Simulation summary

alpha-gallium mononitride by r²SCAN => Voigt–Reuss–Hill shear modulus 114.8 GPa, isotropic Young's modulus in the Voigt–Reuss–Hill (VRH) scheme 288.4 GPa, elastic tensor component C11 369.6 GPa, elastic tensor component C12 133.6 GPa, elastic tensor component C13 100.1 GPa [experiment: shear modulus = 120 GPa (isotropic average), Young's modulus = 323 GPa (single crystal, 298 K), C11 = 360.7 GPa (wurtzite, 0 K, antenna-transmission acoustic resonance), C12 = 145 GPa (wurtzite, single crystal, bulk), C13 = 106 GPa (wurtzite)]
TiMo [Cmmm], +2.4% [100]/[010] shear strain by GGA-PBEsol => average nearest-neighbor distance 2.639 Å, shortest Ti–neighbor distance in the first coordination shell 2.639 Å, first-shell Ti bond distance (max.) 3.139 Å
Mg2SSe [R-3m] by MACE-MPA-0 (machine-learned potential) => cell volume per atom 19.2 Å^3/atom
Re2W3S5Se5 [Cm] by PBE+D3(BJ) => density of states N(E) averaged over approximately EF ± 0.4 eV 0.233 states/eV per atom
RuWO5 [Amm2], +3.38% shear strain between [010] and [001] by GGA-PBEsol => density of states N(E) averaged over approximately EF ± 0.2 eV 0.245 states/eV per atom, strain energy 1.402 meV per atom, shear stress component 1.027 GPa
AuAg12In3 [Pmmm] by PET-OMAD-S (machine-learned potential) => cell volume per atom 17.4 Å^3/atom
rock-salt vanadium(III) nitride by WC => cell volume per atom 8.5 Å^3/atom [experiment: volume = 8.82 Å³/atom (293 K, diffraction)]
cubic strontium titanium trioxide, lattice fixed to that of BaTiO3 by GGA-PBE => computed bandgap energy 1.71 eV [experiment: unstrained SrTiO3 (Pm-3m): band gap = 3.2 eV (298 K)]
V2F [Fmmm] by GGA-PBEsol => cell volume per atom 11.9 Å^3/atom
titanium orthosilicate [Cmmm] by LDA => cell volume per atom 8.9 Å^3/atom
Hf5Zr5Pt6 [Amm2], +1.5% biaxial strain in the (001) plane by r²SCAN => density of states N(E) averaged over approximately EF ± 0.4 eV 0.848 states/eV per atom, strain energy 7.020 meV per atom, mean in-plane stress (negative in compression) 3.650 GPa
HfZrS4, sheet, +1.6% uniaxial strain along a shortest lattice vector by HSE06@PBE => electron affinity χ 4.82 eV